Computed values

sphalerite (zinc sulfide) was studied in DFT-HSE06, where its computed smallest direct gap equals 3.421 eV. When it is measured, the band gap is 3.54 eV (sphalerite, 298 K).

SnGeSeTe (space group #99) was studied in DFT-PBE, where its computed band gap equals 0.21 eV.

Within mBJ, In2GeSiO7 (space group #8) (remark: doubtful) is found to have a hole mass (harmonic mean over directions) of 2.563 m_e.

LaSc5Al2O12 (space group #8) was studied in DFT-PBE (remark: doubtful: it includes the strain energy of another functional's geometry), where its formation energy equals -3.29 eV per atom.

PtNiTe2 (space group R3m) (+0.5% biaxial strain in the (0001) plane) was studied in DFT-PBE, where its density of states within about 0.2 eV of the Fermi level equals 0.528 states/eV per atom and its mean Fermi velocity equals 6.866 10⁵ m/s.

Within RPBE, MoFeIn (space group #107) is found to have a density of states within about 0.2 eV of the Fermi level of 0.741 states/eV per atom, a mean Fermi velocity of 2.969 10⁵ m/s, a spin polarisation near the Fermi level of 4.64 % and a largest spin moment on one atom of 1.769 μB.

SnZrWSe6 (space group #156) was studied in DFT (LDA), where its density of states within about 0.2 eV of the Fermi level equals 0.243 states/eV per atom.

Within RPBE, a sheet of GeSe (-1.5% biaxial strain in its plane) (remark: doubtful: it relaxed to a cell whose proportions differ from the given one's by over 8%) is found to have a computed smallest direct gap of 1.565 eV.

Within PBE+U, BaTa2V2O11 (space group #166) is found to have a largest spin moment on one atom of 0.000 μB.

Within PBE+D3, ordered GaSe0.75S0.25 (space group #156) ((0001) plane strained biaxially by +1%) is found to have a hole mass (harmonic mean over directions) of 0.234 m_e and a mean in-plane stress, positive in tension of 1.002 GPa.

Cr3Fe3GaBi (space group #6) (under uniaxial strain of -1.5% in the [100] direction) was studied in DFT-PBEsol (remark: doubtful), where its longest distance from Fe to its first shell of neighbours equals 3.063 Å and its mean transverse strain equals 0.772 %.

Within PET-OMAD-S (machine-learned potential), TaNb2P3 (space group #43) (remark: without LO-TO splitting) is found to have a highest zone-center phonon of 395 cm⁻¹.

M-yttrium niobate was studied in DFT-PBEsol, where its lattice constant a equals 6.996 Å, its lattice constant b equals 10.91 Å, its lattice constant c equals 5.057 Å, its density equals 5.630 g/cm³, its mean distance to the nearest neighbour equals 1.952 Å and its β of the conventional cell equals 131.3 °. As measured, YNbO4 (C2/c) has a = 7.645, b = 10.999, c = 5.317 Å (structure refinement by Weitzel & Schröcke, on the paper's own axes) and a density of 5.52 g/cm³.

A 2D sheet of ZrSnS2Se2 (uniaxial strain εxx = +1%, x ∥ shortest lattice vector) was studied in HSE03 (remark: doubtful), where its electron affinity equals 6.19 eV.

Within DFT-r2SCAN, WReSSe3 (space group #156) is found to have a density of states within about 0.2 eV of the Fermi level of 0.463 states/eV per atom.

Ba2ZrTiO6 (space group #123) (under uniaxial strain of -1% in the [001] direction) was studied in DFT-r2SCAN, where its energy relative to the unstrained cell equals 1.312 meV/atom and its uniaxial stress, positive in tension equals -2.829 GPa.